DFT-HSE06 predicts that Sr₃Pr₄O₉ (P-3m1, trigonal) (remark: 4f levels left out) has a calculated least direct gap of 5.21 eV.
DFT-HSE06 gives ordered Sr₀.₅Ca₀.₅UO₄ (R-3m, rhombohedral) a calculated least direct gap of 3.78 eV.
HSE06+D3 predicts that Ca₅SnTe₆ (P-3m1, trigonal) has a calculated least direct gap of 1.99 eV, a calculated band gap with spin-orbit coupling of 1.48 eV, a density of 4.91 g/cm³ and an energy above competing phases of 19 meV/atom.
DFT-HSE06 gives ordered Ga₀.₅Al₀.₅Sb₀.₅As₀.₅ (R3m, rhombohedral) a calculated least direct gap of 0.22 eV.
r2SCANh gives CaNi3O7 (R-3) a calculated least direct gap of 2.29 eV, a density of 4.47 g/cm³ and an energy above competing phases of 84 meV/atom.
r2SCAN+U gives La₂NiHfO₆ (P2₁/c, monoclinic) a calculated least direct gap of 4.33 eV.
DFT-HSE06 predicts that CuBS₂ (Pna2₁, orthorhombic) has a calculated least direct gap of 3.48 eV. In the lab, CuBS2 (I-42d) shows an optical gap of 3.61 eV (at an unstated temperature, by diffuse reflectance, on a powder).
DFT-HSE06 gives Ba3In2N4 (C2/c) a calculated least direct gap of 2.04 eV.
DFT-HSE06 gives La₃MgAlS₇ (P6₃, hexagonal) a calculated least direct gap of 3.60 eV and a calculated band gap with spin-orbit coupling of 3.26 eV.
DFT-HSE06 gives Li₂BeGeSe₄ (Pmn2₁, orthorhombic) a calculated least direct gap of 2.21 eV and a calculated band gap with spin-orbit coupling of 2.00 eV.
DFT-HSE06 gives AgVP₂Se₆ (P1, triclinic) a calculated least direct gap of 1.57 eV and a calculated band gap with spin-orbit coupling of 1.54 eV.
r2SCAN+rVV10 gives CsSe₃S₃ (P-1, triclinic) a calculated least direct gap of 1.42 eV.